DFT results

Vashishta (force field) run on WZ indium phosphide, (101̄0)-plane biaxial strain: -2.4% finished: volume = 25.1 Å^3/atom [measured: unstrained InP (F-43m): volume = 25.41 Å³/atom (diffraction)]